The (0001) surface of hexagonal-diamond Ge in P63/mmc (13.2 Å film, hydrogen-capped) was studied in DFT-HSE06, where its E_vac − E_VBM equals 4.59 eV.

Within rev-vdW-DF2, a sheet of γ-GaSe (1 layer) is found to have a formation energy from the elements of -0.52 eV/atom.

Within DFT-PBE, a (11-20)-oriented surface of rhombohedral Ga5Sb4Bi in R3m (8.9 Å film) is found to have a mean distance to the closest neighbouring atom of 2.693 angstrom, an extent of the slab's atomic coordinates along the surface normal of 7.581 angstrom and a separation of the closest pair of atoms of 2.668 angstrom.

Within DFT-PBEsol, trigonal Ni9Fe2Mn in P-3m1 is found to have a total magnetic moment per atom of 1.20 μB/atom.

Within rev-vdW-DF2, the (010) surface of Hf2Ti2CN in Cmmm (15.3 Å film) is found to have a WF of 3.55 eV.

trigonal ZnCdMgO3 in P3m1 was studied in DFT-PBEsol, where its length of lattice vector a equals 3.332 angstrom and its c-axis length equals 16.43 angstrom.

orthorhombic Co2WVSi2 in Pmc2_1 was studied in DFT-PBEsol, where its θ_D from elastic constants equals 540.4 K.

Within DFT-r2SCAN, monoclinic Zn4CdMgO6 in Cm (remark: doubtful: it includes the strain energy of another functional's geometry) is found to have a formation energy from the elements of -1.74 eV/atom.

A neutral Ta vacancy (V_Ta) in orthorhombic TaScB4 in Pmmm (24-atom cell) was studied in DFT-PBEsol, where its average outward breathing displacement of the defect's nearest neighbours equals 0.009 angstrom and its largest displacement magnitude among host-lattice atoms equals 0.044 angstrom.

As substituting for Sn (next to 4 Sn) in SiSn in R3m (1 in 16) was studied in DFT (LDA) (remark: doubtful: it includes the strain energy of another functional's geometry), where its substitution energy E_sub equals -0.10 eV.

Within PET-OMAD-S (machine-learned potential), neutral Sn on the Si site (Sn_Si) (site 2 of 4) in tetragonal ordered Sn0.125Si0.875 in P-4m2 (32-atom cell, Si-rich) is found to have a formation energy of -0.12 eV.

cubic ordered Zn0.75Cd0.25O in Pm-3m was studied in DFT-r2SCAN, where its Hill shear modulus equals 66.31 GPa, its aggregate Young's modulus Y (VRH) equals 176.9 GPa, its largest normal-mode wavenumber at the simulation cell's Brillouin-zone center equals 548.9 cm-1, its Poisson's ratio ν_H in the Hill approximation equals 0.334, its longitudinal sound speed in the polycrystalline material equals 6.067 km s⁻¹ and its S-wave velocity of the polycrystalline material equals 3.030 km s⁻¹.

Within r2SCAN+SOC, rhombohedral ZnSiBi2 in R3m is found to have a N(E) within ~0.2 eV of E_F of 0.212 states/eV per atom and an average v_F of 4.840 10⁵ m/s.

A neutral H interstitial defect (H_i) in rhombohedral InAlO3 in R3c (40-atom cell, from the pure elements) was studied in PBE+D3(BJ) (remark: doubtful: it includes the strain energy of another functional's geometry), where its formation energy equals 1.54 eV.

Within PBE+D3(BJ), triclinic Al4GaAs2P3 in P1 is found to have a reciprocal of the direction-averaged inverse hole effective mass of 0.283 m_0.

A (11-20)-oriented surface of trigonal Zn3SSe2 in P3m1 (8.0 Å film) was studied in HSE06@PBE, where its E_vac − E_VBM equals 6.57 eV.

A sheet of CrBr3 in R-3 (2 layers) was studied in r2SCAN+rVV10, where its E_vac − E_VBM equals 6.90 eV.

Ag at the Ni position (Ag_Ni) in cubic NiCo3Si8 in Pm-3m (1 in 4) was studied in DFT-r2SCAN, where its length of lattice vector a equals 5.355 angstrom, its mean dopant-site bond length (CN = 8) equals 2.504 angstrom and its relative change in mean atomic volume equals 1.845 %.

In the lab, HgY (Pm-3m) shows a volume of 24.92 Å³/atom (diffraction). Within DFT-PBEsol, cubic HgY in Pm-3m is found to have an atomic volume of 24.6 Å³/atom.

A (001)-oriented surface of α-WSi2 (7.8 Å film) was studied in PET-OMAD-S (machine-learned potential), where its surface energy γ equals 2.49 J/m^2.

Within DFT (LDA), a (110)-oriented surface of cubic AlLiH4 in P-43m (5.7 Å film) (remark: doubtful: it includes the strain energy of another functional's geometry) is found to have a surface energy γ of 0.18 J/m^2.

A (010) film of In2Mg (about 9 Å thick ({001} on the underlying tetragonal axes), with Ga for the outermost In) was studied in DFT-PBEsol, where its WF equals 3.90 eV.

tetragonal ordered Si0.75Ge0.25 in P-4m2 was studied in DFT-r2SCAN, where its θ_D from elastic constants equals 551.8 K.

Within MEAM (force field), a (001)-oriented surface of fcc Ir (11.5 Å film) is found to have a surface energy γ of 2.91 J/m^2.

A (001) film of ordered Hf0.5Zr0.5O2 (about 7 Å thick ({100} on the underlying tetragonal axes)) was studied in DFT-PBEsol, where its E_vac − E_VBM equals 5.86 eV.

A (110)-oriented surface of orthorhombic Sn4Cu in Ccce (8.3 Å film) was studied in MS2 (remark: doubtful: it includes the strain energy of another functional's geometry), where its surface energy γ equals 0.57 J/m^2.

Within r2SCAN+D3(BJ), the (10-10) surface of silver subfluoride (Ag2F) in P-3m1 (12.7 Å film) (remark: doubtful: it includes the strain energy of another functional's geometry) is found to have a surface energy γ of 1.00 J/m^2.

Within SevenNet-0 (machine-learned potential), a neutral Sc vacancy (V_Sc) in rock-salt ScAs in Fm-3m (32-atom cell, As-rich) is found to have a formation energy of 1.13 eV.

A (100)-oriented surface of tetragonal CoLiAs in P4/nmm (5.6 Å film) was studied in DFT-PBE, where its mean distance to the closest neighbouring atom equals 2.425 angstrom, its extent of the slab's atomic coordinates along the surface normal equals 4.017 angstrom and its separation of the closest pair of atoms equals 2.257 angstrom.

Within DFT-PBEsol, triclinic SnGeSi4 in P-1 is found to have an atomic volume of 22.5 Å³/atom.

Within HSEsol, Al at the Zn position (Al_Zn) in orthorhombic ZnMgSiO4 in I2_12_12_1 (1 in 4) (remark: doubtful) is found to have a M_tot per cell of 0.000 μB and a largest on-site spin moment of 0.000 μB.

Within DFT-PBE, a (101)-oriented surface of tetragonal CoTa2 in I4/mcm (5.8 Å film) is found to have a mean distance to the closest neighbouring atom of 2.525 angstrom, an extent of the slab's atomic coordinates along the surface normal of 4.224 angstrom and a separation of the closest pair of atoms of 2.465 angstrom.